First-principles data

AlGaO3 [R3c], +1% uniaxial strain along [0001]; DFT-PBEsol; calculated energy band gap: 3.83 eV [observed: AlGaO3 (alloy, R-3c): band gap 6.45 eV (film, XPS energy-loss onset)]
CuGaW<sub>2</sub>O<sub>8</sub> [P2], ε<sub>biax</sub> = +3% in the (001) plane; DFT-r2SCAN; calculated energy band gap: 0.70 eV
KLaHfBiO<sub>6</sub> [F-43m]; DFT-PBEsol; calculated energy band gap: 0.00 eV
RuTi<sub>2</sub> [Fm-3m]; DFT-PBEsol; calculated energy band gap: 0.00 eV
B3 AlP; rSCAN; calculated energy band gap: 1.92 eV [observed: band gap 2.45 eV (zincblende, 298 K, indirect)]
IrPtCo<sub>2</sub>Cu<sub>2</sub> [P3m1], +1.5% uniaxial strain parallel to [0001]; DFT-PBEsol; calculated energy band gap: 0.00 eV
TiNiAl<sub>2</sub> [P3m1]; PW91; calculated energy band gap: 0.00 eV
SrCu<sub>2</sub>O<sub>3</sub> [Cmmm], under 1.5 GPa; DFT (LDA); calculated energy band gap: 0.00 eV
W3MoO12 [I4mm], +2.4% biaxial strain in the (001) plane; DFT-PBE; calculated energy band gap: 0.33 eV
BaAg<sub>2</sub>Se<sub>2</sub> [I4/mmm], ε<sub>biax</sub> = -1% in the (001) plane; WC; calculated energy band gap: 0.53 eV
Sr<sub>2</sub>HfZrO<sub>6</sub> [I4/m]; DFT-PBEsol; calculated energy band gap: 3.74 eV
Cd<sub>2</sub>Zn<sub>3</sub>Se<sub>2</sub>Te<sub>3</sub> [R3m], using the Mg<sub>2</sub>Zn<sub>3</sub>Se<sub>2</sub>Te<sub>3</sub> cell parameters; DFT-r2SCAN; calculated energy band gap: 0.71 eV
RbLaTiNbO6 [F-43m]; DFT-PBE; calculated energy band gap: 0.00 eV
WMoSe<sub>4</sub>, 2D slab, in-plane strain: +0.8%, biaxial; GFN1-xTB (tight binding); calculated energy band gap: 1.54 eV
PbSrZrSnO<sub>6</sub> [P4/mmm]; optB88-vdW; calculated energy band gap: 2.07 eV
Pb2ZrTiO6 [Pmm2]; DFT-HSE06; calculated energy band gap: 3.68 eV
ScNaF<sub>4</sub> [R-3m], +2.4% uniaxial strain parallel to [0001]; GW (G₀W₀@PBE); calculated energy band gap: 10.45 eV
WMo<sub>2</sub>S<sub>6</sub> [Cm], +0.75% uniaxial strain parallel to [010]; PBE+D3(BJ); calculated energy band gap: 0.80 eV
2H-CuGaO<sub>2</sub> [P6<sub>3</sub>/mmc]; DFT-HSE06; calculated energy band gap: 2.43 eV [observed: CuGaO2 (delafossite): optical gap 3.6 eV (direct absorption edge)]
GeSi<sub>3</sub>C<sub>3</sub>Sn [Pm], ε<sub>biax</sub> = -2.4% in the (010) plane; WC; calculated energy band gap: 0.00 eV
MgZnHf<sub>2</sub>O<sub>6</sub> [Pmc2<sub>1</sub>]; DFT-PBE; calculated energy band gap: 3.54 eV
Na<sub>2</sub>Ge<sub>2</sub>Se<sub>5</sub> [Cmcm]; DFT-HSE06; calculated energy band gap: 2.65 eV
CuAlCr<sub>4</sub>S<sub>8</sub> [F-43m], +2% (111) biaxial strain, out-of-plane dimension fixed; DFT-PBEsol; calculated energy band gap: 0.00 eV
Hf<sub>2</sub>V [P-3m1], ε<sub>biax</sub> = -2% in the (0001) plane; DFT-r2SCAN; calculated energy band gap: 0.00 eV